DFT results

When CaGa<sub>2</sub>SiAs<sub>4</sub> (space group I-42m, #121) is calculated with HSE06 hybrid DFT, the calculated energy band gap is 0.74 eV.

When NiCo<sub>3</sub>Sn<sub>6</sub>Te<sub>6</sub> (space group R-3, #148) is calculated with r2SCAN meta-GGA, the calculated energy band gap is 0.00 eV.

We ran HSE06 hybrid DFT on BiS<sub>2</sub> (space group C2/m, #12) and found that its calculated energy band gap is 1.61 eV. Experiment gives BiS2 (C2/m) a band gap of 1.1 eV (monoclinic high-pressure phase, powder, UV-Vis-NIR spectroscopy).

When GaSbO<sub>3</sub> (space group Pnma, #62) is calculated with HSE06+D3, the calculated energy band gap is 3.46 eV.